Computed values

Q: What does hybrid DFT (HSE06) give for α-sodium azide?
A: The HSE06 bulk modulus is 24 GPa, the shear modulus calculated with the HSE06 hybrid functional is 7 GPa and the HSE06 Young's modulus is 19 GPa.
When it is measured, the bulk modulus is 17.56 GPa (equation of state).

Task: estimate the hybrid DFT (HSE06) result for tolovkite (IrSbS) [P213].
Answer: HSE06 bulk modulus 160 GPa, shear modulus calculated with the HSE06 hybrid functional 103 GPa and HSE06 Young's modulus 254 GPa

Task: estimate the hybrid DFT (HSE06) result for cadmium diarsenide (CdAs2) [I4122].
Answer: HSE06 bulk modulus 43 GPa, shear modulus calculated with the HSE06 hybrid functional 22 GPa and HSE06 Young's modulus 57 GPa

Q: What does hybrid DFT (HSE06) give for Cu2GaAlS4 [I-4]?
A: The HSE06 bulk modulus is 80 GPa, the shear modulus calculated with the HSE06 hybrid functional is 37 GPa and the HSE06 Young's modulus is 96 GPa.

Q: What does hybrid DFT (HSE06) give for cobalt oxide hydroxide (CoO(OH)) [Pmn21]?
A: The HSE06 bulk modulus is 231 GPa, the shear modulus calculated with the HSE06 hybrid functional is 161 GPa and the HSE06 Young's modulus is 393 GPa.

Task: estimate the hybrid DFT (HSE06) result for CsLiHg2Br6 [P1] (remark: relaxed again to a volume 12% larger than its try's).
Answer: HSE06 bulk modulus 7 GPa, shear modulus calculated with the HSE06 hybrid functional 3 GPa and HSE06 Young's modulus 7 GPa

Q: What does hybrid DFT (HSE06) give for chalcopyrite-type CuPN2?
A: The HSE06 bulk modulus is 214 GPa, the shear modulus calculated with the HSE06 hybrid functional is 112 GPa and the HSE06 Young's modulus is 286 GPa.

Task: estimate the hybrid DFT (HSE06) result for 3R-LaCuO2.
Answer: HSE06 bulk modulus 107 GPa, shear modulus calculated with the HSE06 hybrid functional 30 GPa and HSE06 Young's modulus 82 GPa
When LaCuO2 (R-3m) is measured, the bulk modulus is 154 GPa (delafossite, powder, 298 K, 3rd-order Birch-Murnaghan fit, high-pressure XRD).

Q: What does hybrid DFT (HSE06) give for CsPb2InO6 [C2/m]?
A: The HSE06 bulk modulus is 45 GPa, the shear modulus calculated with the HSE06 hybrid functional is 19 GPa and the HSE06 Young's modulus is 51 GPa.

Task: estimate the hybrid DFT (HSE06) result for CuIrS3 [Cmc21].
Answer: HSE06 bulk modulus 134 GPa, shear modulus calculated with the HSE06 hybrid functional 63 GPa and HSE06 Young's modulus 163 GPa